Computed values

[DFT-r2SCAN] LaBi10AuTa4O28 (P1), (100) surface plane: surface energy = 0.6 J/m2
[learned potential, on a structure that it relaxed and DFT didn't] WAl3 (C2/m), (010) surface, slab: large: adsorption energy of CO by a learned potential, on a structure that it relaxed and DFT didn't = -0.78 eV
[r²SCAN+rVV10] Mg3SbN (Pm-3m): theoretical band gap = 1.2 eV; vs experiment: Mg3SbN (Pm-3m): smallest direct gap = 1.3 eV (film, 295 K, optical absorption onset)
[DFT-r2SCAN] Sb2O3 (Pnma): energy of formation = -1.4 eV/atom; vs experiment: Sb2O3 (phase not stated): formation enthalpy = -705.48 kJ/mol (298 K)